Computed values

With r2SCAN meta-GGA, we obtain for PtZn2In (space group I-4m2, tetragonal) a formation energy from the elements of -0.30 eV per atom.

Calculations on BN (space group Fmm2, orthorhombic) with HSE06+BSE yield a ground-state direct-exciton binding energy of 0.753 eV, a photon energy of the first optically allowed exciton resonance of 5.050 eV and a refractive index n at 589 nm with electron-hole interaction of 2.196. As measured, BN (hexagonal, P63/mmc) has an exciton binding energy of 130 meV. As measured, BN (phase not stated) has a refractive index of 2.117 (at 589 nm, 4-coordinate polymorph).

With HSE06 hybrid DFT, we obtain for CaAlLaAg (space group P4mm, tetragonal) (on the lattice of CaMgLaAg) a calculated band gap Eg of 0.00 eV.

Calculations on CsAuMnTe2 (space group Cmme, orthorhombic) with DFT (PBEsol) (remark: not the ground state) yield an electron effective mass m* of 1.63 m0.

With HISS, we obtain for Ag3Al5 (space group Fmm2) a calculated band gap Eg of 0.00 eV.

Calculations on FrCdCl3 (space group Pm-3m, cubic) with PET-MAD-S 1.6+D3(BJ) (machine-learned potential) yield a bulk modulus of 40 GPa.

Calculations on TlGaSSe (space group C2/m, monoclinic) (-1.5% uniaxial strain along [100]) with r2SCAN+rVV10 yield a maximum distance from Se to its first-shell neighbors of 2.889 Å and a strain averaged over the two transverse directions of 1.214 %.

Calculations on BaCd5 (space group P6/mmm) with HSE06 hybrid DFT yield a V/N of 27.0 Å³ per atom.

With r2SCAN meta-GGA, we obtain for CaAlPO (space group P63mc) a formation energy from the elements of -2.15 eV per atom.

With DFT (PBEsol), we obtain for IrNiSi2 (space group Pmn21, orthorhombic) a Debye temperature derived from elastic moduli of 468.8 K.

Calculations on Ga3Al3P4As2 (space group P3m1, trigonal) with r2SCAN meta-GGA yield a calculated band gap Eg of 1.76 eV.

With r2SCAN meta-GGA, we obtain for Cu2GeS2Se (space group Imm2, orthorhombic) (+1% biaxial strain in the (001) plane, other dimensions held) (remark: without LO-TO splitting) a top zone-centre optical mode of 374 cm^-1.

Calculations on CaZrIr2 (space group P4/mmm, tetragonal) with DFT (PBEsol) (remark: without LO-TO splitting) yield a top zone-centre optical mode of 257 cm^-1.

With PET-MAD-S 1.6 (machine-learned potential), we obtain for LiAgGa2S4 (space group I-4, tetragonal) (remark: without LO-TO splitting) a top zone-centre optical mode of 357 cm^-1.

With DFT (PBEsol), we obtain for Ca2Pd3Cu (space group R-3m) a C33 of 171.6 GPa, a C44 of 34.05 GPa, an intraband plasma frequency ωp (isotropic average) of 4.153 eV, an ωp (basal plane) of 4.016 eV, a c-axis Drude plasma frequency of 4.414 eV and a ⟨ρλ⟩ (orientational average) of 16.33 10⁻¹⁶ Ω m².

With DFT (PBEsol), we obtain for SnSe2 (space group I-42d, tetragonal) (remark: doubtful: it relaxed to a cell whose proportions differ from the given one's by over 8%; without LO-TO splitting) a top zone-centre optical mode of 238 cm^-1.

With DFT-LDA, we obtain for HfZrCO (space group P4/mmm) an electronic density of states near the Fermi level (within about 0.2 eV) of 0.340 states/eV per atom, a mean magnitude of the group velocity on the Fermi surface of 7.826 10⁵ m/s, a G_VRH of 142.6 GPa, an aggregate Young's modulus Y (VRH) of 361.5 GPa, a C11 of 419.2 GPa and a C12 of 249.8 GPa.

Calculations on Hf2Cu2Si2AsP (space group P4mm) with HISS+SOC yield a V/N of 15.3 Å³ per atom.

Calculations on LaYPtRh (space group Amm2) with optPBE-vdW yield an electronic density of states near the Fermi level (within about 0.2 eV) of 0.536 states/eV per atom and a mean magnitude of the group velocity on the Fermi surface of 4.853 10⁵ m/s.

Calculations on W4TiC5 (space group P-6m2, hexagonal) with DFT (PBEsol) (remark: doubtful: two programs disagree under PBEsol) yield an electronic density of states near the Fermi level (within about 0.2 eV) of 0.339 states/eV per atom and a largest local magnetic moment (spin contribution) of 0.321 μB.

With N12, we obtain for Sr2MnHgO2Se2 (space group Cm, monoclinic) a hole effective mass mh* harmonically averaged over directions of 2.922 m0 and a largest local magnetic moment (spin contribution) of 3.884 μB.

With HSE06 hybrid DFT, we obtain for MgInAlSeS3 (space group P1) (remark: doubtful: it includes the strain energy of another functional's geometry) a mixing energy relative to MgInAlSe4 and MgInAlS4 in the I-4 structure of 2.390 meV atom⁻¹.

With DFT (PBEsol), we obtain for Y6WO12 (space group R-3, rhombohedral) (-3% biaxial strain in the (11-20) plane) an ε(0) of 21.7.

Calculations on TaAg2Cu3 (space group P4mm, tetragonal) with EAM (force field) (remark: doubtful: it relaxed to a cell whose proportions differ from the given one's by over 8%) yield a lowest Γ-point phonon frequency excluding acoustic modes (imaginary reported as negative) of 59.32 cm^-1.

Calculations on HfSTe (space group P63mc) with rVV10 (remark: without LO-TO splitting) yield a top zone-centre optical mode of 272 cm^-1.

With BEEF-vdW, we obtain for PbSe (space group I4/mmm, tetragonal) a V/N of 30.9 Å³ per atom. Experiment gives PbSe (Fm-3m) a volume of 28.71 Å³/atom (diffraction).

Calculations on Sr4AsBiO (space group I4mm, tetragonal) (on the lattice of Sr4PBiO) with HSE06 hybrid DFT yield a calculated band gap Eg of 1.69 eV.

With HSE06+D3(BJ), we obtain for Rb2ZrCl6 (space group R-3, rhombohedral) (+2.4% biaxial strain in the (11-20) plane) a calculated minimum vertical band gap of 4.866 eV, a strain energy per atom of 3.094 meV atom⁻¹ and a mean in-plane stress σ∥ (positive = tensile) of 0.709 GPa.

With PBEsol0, we obtain for BaLaCuSe3 (space group Cmcm) (on the lattice of BaYCuSe3) a calculated minimum vertical band gap of 2.700 eV.

With HSE06 hybrid DFT, we obtain for InAlN2 (space group P3m1, trigonal) a calculated band gap Eg of 2.09 eV. In the lab, Al0.5In0.5N (alloy, wurtzite, P63mc) shows an optical gap of 2.56 eV (film, sputtered on sapphire, degenerate n-type 10^20-10^21 cm-3, Burstein-Moss shifted).

With r2SCAN meta-GGA, we obtain for CaZrCo2 (space group P4/mmm, tetragonal) (on the lattice of CaZrIr2) an electronic density of states near the Fermi level (within about 0.2 eV) of 0.722 states/eV per atom, a spin polarization near EF of -19.91 % and a largest local magnetic moment (spin contribution) of 1.261 μB.

Calculations on CaSbO2Cl (space group P21/m) (+2% biaxial strain in the (001) plane, other dimensions held) with DFT (PBEsol) yield a strain energy per atom of 5.203 meV atom⁻¹ and a mean in-plane stress σ∥ (positive = tensile) of 2.134 GPa.